DFT results

crystal; space group; theory; remark; electrical resistivity at 300 K [μΩ cm]; experiment
AlCWZr; P6_3mc; DFT (r2SCAN); -; 41.4; -
PtCu; Pmmn; DFT-PBEsol; -; 10.0; -
kotulskite (PdTe); P6_3/mmc; DFT-PBEsol; -; 21.7; resistivity 61.7 μΩ cm (NiAs-type hexagonal, single crystal, 300 K, four-probe resistivity)
hexagonal Ag2O; P-3m1; DFT-PBEsol; doubtful; 35.1; -